Q: What does DFT-HSE06 give for B2CoIrSc (I-4m2)?
A: The density of states within about 0.4 eV of the Fermi level is 0.305 states/eV per atom.

Task: estimate the DFT-PBEsol result for Fe2MnNi5Pd4 (P4mm).
Answer: density of states within about 0.4 eV of the Fermi level 0.849 states/eV per atom, spin polarisation near the Fermi level -37.11 % and largest spin moment on one atom 3.490 μB

Q: What does TM give for V_Ni^0 in GaLaNi (P6_3/mmc) (24-atom cell)?
A: The density of states within about 0.4 eV of the Fermi level is 1.038 states/eV per atom.

Q: What does r2SCAN+rVV10 give for Ni substituting for Ag in Ca2Ag6Zn (P-3m1) (1 in 18)?
A: The density of states within about 0.4 eV of the Fermi level is 0.374 states/eV per atom.

Task: estimate the DFT-HSE06 result for W_Cr^0 in Cr4W (I4/m) (25-atom cell).
Answer: density of states within about 0.4 eV of the Fermi level 0.428 states/eV per atom

Q: What does DFT-r2SCAN give for AlB2-type chromium diboride?
A: The density of states within about 0.4 eV of the Fermi level is 0.399 states/eV per atom, the spin polarisation near the Fermi level is 62.73 % and the largest spin moment on one atom is 2.079 μB.
Experiment gives it an ordered moment of 0.5 μB (hexagonal C32 (AlB2-type), single crystal, for Cr, neutron scattering).

Q: What does DFT-HSE06 give for Pb substituting for Sn in Sr3Ru4Sn4 (I-43m) (25% Pb)?
A: The density of states within about 0.4 eV of the Fermi level is 0.519 states/eV per atom.

Task: estimate the DFT-PBEsol result for N_i^0 in COZr6 (R32) (32-atom cell).
Answer: density of states within about 0.4 eV of the Fermi level 0.814 states/eV per atom

Task: estimate the BLYP result for Pd2TiZn (I4/mmm) (remark: doubtful: the average over energy may be far from the value at the Fermi level itself, and can even change the other way).
Answer: density of states within about 0.4 eV of the Fermi level 0.801 states/eV per atom

Q: What does mBEEF give for a neutral Hf-on-Sc antisite in Sc3Hf5N8 (R-3m) (32-atom cell)?
A: The density of states within about 0.4 eV of the Fermi level is 0.262 states/eV per atom.

Task: estimate the OFR2 result for B_i^0 in Cu2Pt7 (P-31m) (27-atom cell).
Answer: density of states within about 0.4 eV of the Fermi level 0.942 states/eV per atom

Task: estimate the r2SCAN+SOC result for a neutral As interstitial in CuGeAsTe (R3m) (28-atom cell).
Answer: density of states within about 0.4 eV of the Fermi level 0.352 states/eV per atom

Task: estimate the GAM result for Co7Nb (Fm-3m).
Answer: density of states within about 0.4 eV of the Fermi level 1.075 states/eV per atom, spin polarisation near the Fermi level -77.24 % and largest spin moment on one atom 2.037 μB

Task: estimate the DFT-HSE06 result for V_Au^0 (site 3 of 7) in Au14CuGe (Amm2) (32-atom cell).
Answer: density of states within about 0.4 eV of the Fermi level 0.257 states/eV per atom

Task: estimate the DFT (LDA) result for V_Ir^0 in B2IrN2NiY2 (P-4m2) (32-atom cell).
Answer: density of states within about 0.4 eV of the Fermi level 0.307 states/eV per atom

Task: estimate the optB88-vdW result for H_i^0 in ordered BaIn3.5Al0.5 (P-4m2) (40-atom cell).
Answer: density of states within about 0.4 eV of the Fermi level 0.304 states/eV per atom

Q: What does DFT-r2SCAN give for Mn_Bi (site 2 of 2) in Ba8Bi5Te (I-4) (1 in 10)?
A: The density of states within about 0.4 eV of the Fermi level is 0.221 states/eV per atom, the spin polarisation near the Fermi level is -28.35 %, the net spin moment of the cell is 5.981 μB and the largest spin moment on one atom is 5.232 μB.

Task: estimate the DFT-HSE06 result for Al4Pt7Sn (Cm) (close pair).
Answer: density of states within about 0.4 eV of the Fermi level 0.245 states/eV per atom

Q: What does DFT-PBEsol give for Au_Pt (site 1 of 2) in Cu3Pt4 (R3) (1 in 16)?
A: The density of states within about 0.4 eV of the Fermi level is 0.784 states/eV per atom.

Q: What does r2SCAN+SOC give for Bi_S (next to 2 Cu and 2 Ge) in copper germanium sulphide (Imm2) (1 in 15)?
A: The density of states within about 0.4 eV of the Fermi level is 0.187 states/eV per atom.

Q: What does DFT-HSE06 give for V_Cu^0 (next to 7 Ag and 5 Cu) in Ag6AlCu5 (Amm2) (36-atom cell)?
A: The density of states within about 0.4 eV of the Fermi level is 0.253 states/eV per atom.

Q: What does r2SCAN+rVV10 give for MoNb2S8Sn (P3m1) (remark: doubtful)?
A: The density of states within about 0.4 eV of the Fermi level is 0.245 states/eV per atom.

Q: What does DFT-PBEsol give for Zr_Ga^0 in GaIrZr4 (P4/mcc) (24-atom cell)?
A: The density of states within about 0.4 eV of the Fermi level is 1.141 states/eV per atom.

Q: What does DFT-PBEsol give for V_Ga^0 (10-fold site) in BaGa6Zn2 (P4/mmm) (36-atom cell)?
A: The density of states within about 0.4 eV of the Fermi level is 0.340 states/eV per atom.